Computed values

Compound, Symmetry, Case, Method, Remark, Result, experiment
wurtzite BP, P6_3mc, -1% (0001) biaxial strain, GGA-PBE, without LO-TO splitting, highest zone-center phonon 817 cm⁻¹, "unstrained BP (zinc blende, F-43m): highest zone-centre phonon = 794 cm⁻¹ (300 K, Raman scattering)"
CsCl-type HfRu, -, -, GGA-PBE, -, density of states within about 0.2 eV of the Fermi level 0.231 states/eV per atom; mean Fermi velocity 6.962 10⁵ m/s; shear modulus (Hill average) 98.48 GPa; Young's modulus (Hill average) 253.6 GPa; elastic constant C11 377.9 GPa; elastic constant C12 109.0 GPa, -
CsTlF3, Fm-3m, -, GGA-PBEsol, -, formation energy -2.44 eV per atom, -
Mg2ZnO3, P-3m1, +3% uniaxial strain along [0001], mBJ, -, calculated band gap 4.61 eV, -